Simulation summary

Within r2SCAN, ScAlF6 in P312 is found to have a bulk modulus B0 of 72 GPa.

Within PBEsol, Pt2RhDyLi2 in P-3m1, No. 164 is found to have an E_f of -0.58 eV per atom.

Within r2SCAN, the CuFe3 (110) surface in Fm-3m, No. 225 is found to have a surface energy per unit area of 2.09 J/m2.

Ga2AgAsP4 in I-42m, No. 121 was studied in HSE06+D3, where its calculated VBM–CBM gap equals 1.46 eV.

Nb6BaS8 in P-6, No. 174 was studied in isotropic Eliashberg theory in r2SCAN, where its isotropic Eliashberg Tc (r2SCAN) equals 0.0 K.

Within Boltzmann equation in the hybrid HSE06, La4BaSi3O13 in P-6, No. 174 is found to have a coherence fraction κC/κL at 300 K (HSE06, BTE) of 29.24 %, a lattice thermal conductivity anisotropy ratio κ_max/κ_min at 300 K (BTE, HSE06) of 1.18, a lowest directional lattice thermal conductivity at 300 K from the Boltzmann transport equation with HSE06 of 1.56 W m-1 K-1, a mean phonon Γ/ω (HSE06, 300 K) of 4.0 % and an average lattice thermal conductivity at 300 K from the Boltzmann transport equation (HSE06) of 1.74 W m-1 K-1.

Bi2AlRh3 in P63/mcm, No. 193 (spin-orbit: if heavy) was studied in the Boltzmann equation for a metal (on r2SCAN's electron-phonon coupling, with PBEsol's spin-orbit correction), where its phonon-limited electrical resistivity at 300 K (r2SCAN, including any spin-orbit correction) equals 34.71 uOhm cm, its phonon-limited resistivity at 300 K along the most conductive direction (r2SCAN, with any spin-orbit correction) equals 15.24 uOhm cm, its maximum-to-minimum directional resistivity ratio from r2SCAN with any spin-orbit coupling correction equals 6.31, its electron mean free path λ at 300 K (r2SCAN, with any SOC correction) equals 6.4 nm, its Drude momentum relaxation time of electrons at 300 K in r2SCAN, with any spin-orbit coupling correction included equals 10.3 fs and its ρ(300 K) for 8 nm × 8 nm wire (r2SCAN, SOC-corrected where applicable) equals 20.4 uOhm cm.

the AuGdO3 (101) surface in Pbcm, No. 57 was studied in r2SCAN, where its surface energy per unit area equals 1.07 J/m2.

Within r2SCAN, from the optical spectrum, Zn3AgMg6 in P63mc, No. 186 is found to have an intraband plasma frequency of 4.99 eV.

the In7B6Se6 (11-20) surface in R-3, No. 148 was studied in r2SCAN, where its surface energy per unit area equals 0.12 J/m2.

strontium orthoplumbate in Pbam, No. 55 was studied in r2SCAN, where its net magnetization equals 0.00 Bohr magnetons per atom.

Ac4AsS3 in Cmmm was studied in r2SCAN, where its 555 nm reflectivity contrast between light polarizations equals 1 points.

zinc-blende magnesium sulphide was studied in HSE06, where its calculated smallest valence-to-conduction band separation at the same k-point equals 4.52 eV, its ρ equals 2.06 g cm⁻³ and its decomposition energy ΔEd (compound minus competing phases) equals 22 meV/atom. As measured, MgS (Fm-3m) has a density of 2.68 g/cm³ (pycnometry).

KBaCu2Sb2 in Pnnm was studied in Ziman's formula (on r2SCAN's electron-phonon coupling, with PBEsol's spin-orbit correction), where its r2SCAN phonon-limited temperature coefficient of resistivity α at 300 K with any correction for spin-orbit coupling equals 0.354 % per K.

Within r2SCAN, Nb3FrO8 in R-3c, No. 167 (temperature: 300) is found to have a c-axis lattice thermal conductivity at 300 K from the Boltzmann transport equation with r2SCAN of 1.96 W m-1 K-1.

AlGaCuNb in Pmmm, No. 47 (spin-orbit: if heavy) was studied in phonons alone in r2SCAN, at 300 K, where its resistivity due to electron-phonon scattering at 300 K equals 7.95 uOhm cm and its electron mean free path λ at 300 K (r2SCAN, with any SOC correction) equals 24.0 nm.

Mo3BaTe3 in P63/m, No. 176 was studied in r2SCAN+rVV10, where its ρ equals 7.39 g cm⁻³, its decomposition energy ΔEd (compound minus competing phases) equals 52 meV/atom and its cohesive energy per atom equals 4.69 eV per atom.

double perovskite tricalcium tungstate was studied in r2SCANh, where its calculated smallest valence-to-conduction band separation at the same k-point equals 4.73 eV, its calculated electronic band gap Eg with SOC included equals 4.44 eV, its ρ equals 5.20 g cm⁻³ and its decomposition energy ΔEd (compound minus competing phases) equals 8 meV/atom. As measured, Ca3WO6 (P21/c) has a band gap of 3.6 eV (powder, diffuse reflectance).

SnNa2GeI3Br3 in R3, No. 146 was studied in r2SCAN+rVV10, where its dh equals 104.4 pC/N, its lowest principal piezoelectric d coefficient (E ∥ polar axis) equals 19.6 pC/N, its largest shear component of the piezoelectric tensor dij equals 89.2 pC/N and its maximum thickness-shear electromechanical coupling coefficient k² equals 28.2 %.

Within r2SCAN, InCo2Sc in Fm-3m, No. 225 is found to have an E_f of -0.22 eV per atom.

Within r2SCAN, Pt2Ga2O7 in C2/m is found to have a ρ of 7.28 g cm⁻³, a decomposition energy ΔEd (compound minus competing phases) of 37 meV/atom and a cohesive energy per atom of 4.61 eV per atom.

Within phonons alone in r2SCAN, at 300 K, Pd2Na4O in I4/mmm, No. 139 is found to have an electron mean free path λ at 300 K (r2SCAN, with any SOC correction) of 23.2 nm and a phonon-limited electrical resistivity at 300 K (r2SCAN, including any spin-orbit correction) of 9.40 uOhm cm.

NbTa2YLa2O12 in C2/c, No. 15 was studied in HSEsol, where its V/N equals 12.9 A^3/atom.

Ti6FeSbO16 in P2, No. 3 was studied in r2SCAN+U (remark: the magnetic order is undecided), where its net magnetization equals 0.21 Bohr magnetons per atom.